Calculated properties

Formula & Symmetry & System & lab value & Theory & Remark & Result \\
\hline
AlNbO$_{4}$ & I4$_{1}$md & - & - & PBEsol0+SOC & - & theoretical energy gap 4.49 eV \\
HfTiS$_{2}$Se$_{2}$ & P1 & - & - & GW (G0W0@HSE06) & - & theoretical energy gap 0.90 eV \\
LaCu$_{3}$Si & P4mm & - & - & PBEsol & - & volume per atom 16.7 Å³ per atom \\
CaLaPd$_{2}$As$_{2}$ & P$\bar{3}$m1 & uniaxially strained by +2.4% along [11$\bar{2}$0] & - & PBEsol & doubtful & total energy per atom referenced to zero strain 3.556 meV atom⁻¹ \\
monoclinic CdHg3SSeTe2 & Cm & - & - & TPSS & doubtful: it includes the strain energy of another functional's geometry & ΔE$_{mix}$ vs. P$\bar{4}$2m Cd$_{4}$SSeTe$_{2}$ and P$\bar{4}$2m Hg$_{4}$SSeTe$_{2}$ 2.324 meV atom⁻¹ \\
IrRh$_{2}$Zn & Cmmm & - & - & MACE-MPA-0 (machine-learned potential) & - & incompressibility 246 GPa \\
RuCo$_{2}$Si$_{3}$ & P4/mmm & - & - & PET-OMAD-S (machine-learned potential) & - & lowest zone-center optical phonon frequency (negative if imaginary) 108.5 cm^-1 \\
Sn$_{2}$SiGe & Imm2 & - & - & PET-MAD-S 1.6 (machine-learned potential) & - & incompressibility 54 GPa \\
AgGe & Cmcm & - & - & HISS+SOC & - & electronic DOS in a window of about ±0.2 eV centered on the Fermi energy 0.328 states/eV per atom \\
Mg4STe3 & P3m1 & - & - & r2SCAN & - & volume per atom 30.8 Å³ per atom \\
CsNa$_{2}$BN$_{2}$ & I4/mmm & - & - & rev-vdW-DF2 & - & hole effective mass (harmonic mean over directions) 2.779 m₀; G$_{VRH}$ 22.22 GPa; E$_{Hill}$ 56.95 GPa; C11 73.87 GPa; C12 31.23 GPa \\
InGa$_{3}$P$_{3}$Sb & Pm & shear strain of +4.5% between the [010] and [100] directions & - & r2SCAN & - & theoretical energy gap 0.20 eV \\
Pb$_{2}$GeSn & R$\bar{3}$m & - & - & PET-MAD-S 1.6 (machine-learned potential) & - & G$_{VRH}$ 15.38 GPa; E$_{Hill}$ 41.04 GPa; C11 64.86 GPa; C12 30.33 GPa; C13 27.91 GPa; C33 68.59 GPa \\
SnGe$_{2}$SeS$_{2}$ & Cm & - & - & optB86b-vdW & - & theoretical energy gap 0.00 eV \\
2H-WS$_{2}$ & P6$_{3}$/mmc & - & thermal conductivity 53 W/(m K) (bilayer), thermal conductivity 124 W/(m K) (in the basal plane, 295 K), thermal conductivity 2.9 W/(m K) (along c, 295 K, frequency-domain thermoreflectance) & PET-OMAD-S+D3(BJ) (machine-learned potential) & - & direction-averaged lattice contribution to the thermal conductivity at 300 K 128.3 W/m-K; κ$_{L}$ perpendicular to c at 300 K 188.9 W/m-K; lattice thermal conductivity parallel to c (300 K) 7.289 W/m-K; average lattice thermal conductivity of the isotopically pure crystal at 300 K 171.0 W/m-K \\
tetragonal BaWO$_{4}$ & - & under biaxial strain of +2% in the (001) plane & - & r2SCAN & - & total energy per atom referenced to zero strain 4.355 meV atom⁻¹; average in-plane stress (tensile positive) 2.004 GPa \\
KLaCs$_{2}$I$_{6}$ & R3 & - & - & PBEsol+D3(BJ) & doubtful & hole effective mass (harmonic mean over directions) 2.430 m₀ \\
ZrMgSi & P$\bar{6}$m2 & - & - & LDA & - & electronic DOS in a window of about ±0.2 eV centered on the Fermi energy 0.376 states/eV per atom; mean magnitude of the group velocity on the Fermi surface 5.526 10⁵ m/s \\
GeSnS$_{3}$Te & P3m1 & under biaxial strain of -1.5% in the (0001) plane & - & r2SCAN+rVV10 & - & electronic DOS in a window of about ±0.2 eV centered on the Fermi energy 0.316 states/eV per atom \\
Al$_{3}$BP$_{4}$ & P$\bar{4}$m2 & - & - & PBEsol & - & C33 178.2 GPa; C44 65.10 GPa; ν$_{VRH}$ 0.268; Vickers hardness H$_{V}$ from an empirical formula 8.176 GPa; polycrystalline longitudinal elastic wave velocity v$_{l}$ 8.302 km s⁻¹; v$_{t}$ (polycrystal) 4.673 km s⁻¹ \\
Sc$_{2}$GeSe$_{4}$ & R$\bar{3}$m & - & - & optB86b-vdW & doubtful: it includes the strain energy of another functional's geometry & formation enthalpy -0.64 eV/atom \\
Zr$_{8}$LiPdAg$_{2}$ & I4/mmm & shear strain of +1.5% between the [100] and [001] directions & - & HSE12 & - & theoretical energy gap 0.00 eV \\
BaSrPb$_{4}$Te$_{6}$ & C2/m & -3.6% axial strain along [010] at fixed cross-section & - & r2SCAN & - & average electronic part of the relative permittivity 13.08; static refractive index n(0) averaged over directions 3.617 \\
HfTi$_{2}$InC & P4/mmm & - & - & PET-OMat-S (machine-learned potential) & - & lowest zone-center optical phonon frequency (negative if imaginary) 118.6 cm^-1 \\
K2NiF4-type Ca$_{2}$SiO$_{4}$ & I4/mmm & uniaxially strained by +0.8% along [110] & unstrained Ca2SiO4 (larnite): refractive index 1.715 (at 589 nm, single tabulated value) & r2SCAN & - & lowest zone-center optical phonon frequency (negative if imaginary) 195.6 cm^-1; average electronic part of the relative permittivity 3.497; static refractive index n(0) averaged over directions 1.870 \\
Ta$_{4}$Cr$_{3}$ & P6/mmm & +3.6% axial strain along [0001] at fixed cross-section & - & BEEF-vdW & - & theoretical energy gap 0.00 eV \\
Y2VPO8 & I-4m2 & - & - & PBEsol & - & C33 345.6 GPa; C44 53.68 GPa; ν$_{VRH}$ 0.327; polycrystalline longitudinal elastic wave velocity v$_{l}$ 7.049 km s⁻¹; v$_{t}$ (polycrystal) 3.575 km s⁻¹; θ$_{D}$^el 513.4 K \\
NaLiCdTiO4 & I-4 & +1.5% biaxial strain in the (001) plane & - & r2SCAN+D3(BJ) & - & average electronic part of the relative permittivity 3.384; static refractive index n(0) averaged over directions 1.840; Δn (n$_{e}$ − n$_{o}$) 0.041 \\
Rb$_{2}$Na$_{2}$HfTe$_{4}$ & C222 & lattice parameters set to Cs$_{2}$Na$_{2}$HfTe$_{4}$ values & - & HSE06 & - & theoretical energy gap 2.81 eV \\
NaCaAt$_{3}$ & P6$_{3}$/mmc & pressurized to 3 GPa & - & r2SCAN & without LO-TO splitting & highest-frequency Γ mode without LO–TO splitting 274 cm^-1 \\
Rb$_{2}$AcYTe$_{4}$ & P2/m & - & - & PBEsol & without LO-TO splitting & highest-frequency Γ mode without LO–TO splitting 154 cm^-1 \\
Ag$_{3}$Tl$_{2}$BiO$_{6}$ & C2/m & under biaxial strain of -0.8% in the (100) plane & - & HSE06 & without LO-TO splitting & highest-frequency Γ mode without LO–TO splitting 556 cm^-1 \\